LDA run on rock-salt ScBi [Fm-3m] finished: density of states N(E) averaged over approximately EF ± 0.2 eV = 0.197 states/eV per atom, ⟨vF⟩ = 6.520 10⁵ m/s
PBE+D3(BJ) run on antifluorite Rb₂S [Fm-3m], +1.6% biaxial strain in the (001) plane finished: strain energy Es = 1.936 meV/atom, mean in-plane stress (negative in compression) = 0.533 GPa
PBEsol run on Si finished: density = 2.323 g/cc, mean nearest-neighbour (NN) spacing = 2.354 Å, cell parameter a = 5.436 Å, ⟨d⟩ from the Si site to its 4 NNs = 2.354 Å [measured: density 2.3 g/cm³ (bulk), a = 5.431 Å (crystalline)]
r2SCAN run on ScAl3 [Pm-3m], on the lattice of RhAl3 finished: direction-averaged Drude plasma frequency = 6.382 eV, ρ0λ averaged over transport directions = 11.89 10⁻¹⁶ Ω m², Poisson's ratio (Voigt–Reuss–Hill average) = 0.213, longitudinal wave speed cL in a polycrystal = 9.806 km/s, shear sound speed (polycrystalline) = 5.920 km/s, elastic Debye temperature θD = 804.5 K [measured: unstrained ScAl3 (L1_2, Pm-3m): Poisson's ratio 0.22 (298 K)]
r2SCAN run on trigonal TaZr₂C₂N [P3m1] (remark: without LO-TO splitting) finished: highest phonon wavenumber at q = 0 (without LO–TO splitting) = 592 1/cm
r²SCAN+D3(BJ) run on trigonal CaZn₂P₂ [P-3m1] finished: average electron effective mass = 0.33 m0
PBEsol run on rocksalt CaSe [Fm-3m], -3% biaxial strain in the (001) plane finished: density = 4.120 g/cc, mean nearest-neighbour (NN) spacing = 2.846 Å, minimum first-shell coordination distance d_min of Se = 2.846 Å, maximum distance from Se to its first-shell neighbors = 2.962 Å, relative change in the (001) interplanar spacing = 0.979 % [measured: unstrained CaSe (Fm-3m): density 3.82 g/cm³]
PET-OMAD-S (machine-learned potential) run on sphalerite (ZnS), at 1.5 GPa finished: κl,avg (300 K) = 45.50 W/(m·K), isotopically pure lattice thermal conductivity κ_pure at 300 K, averaged over x, y and z = 54.13 W/(m·K) [measured: ZnS (F-43m) at ambient pressure: thermal conductivity 27 W/(m K) (300 K)]
PET-OMat-S (machine-learned potential) run on rocksalt BaSe, at 1 GPa finished: atomic volume = 36.4 A^3/atom [measured: BaSe (Fm-3m) at ambient pressure: volume 35.94 Å³/atom (diffraction)]
PET-OMat-S (machine-learned potential) run on hexagonal WC [P-6m2], at 2.5 GPa finished: lowest optical-branch frequency at the BZ center (negative for an imaginary mode) = 574.5 1/cm
WC run on hexagonal TaVC₂ [P-6m2] finished: calculated band-gap energy = 0.00 eV
PBEsol on HSE06 bands with spin–orbit coupling run on antifluorite Be₂C, +1.6% biaxial strain in the (001) plane finished: isotropic average of the electron mobility at T = 300 K = 2118 cm²/(V s), mean mobility of electrons parallel to the strained plane at T = 300 K = 2696 cm²/(V s), p-type carrier mobility at 300 K (orientational average) = 1063 cm²/(V s), average hole mobility in the strained plane at 300 K = 1210 cm²/(V s), hole mobility μ⊥ at 300 K (perpendicular to the strain plane) = 768.3 cm²/(V s)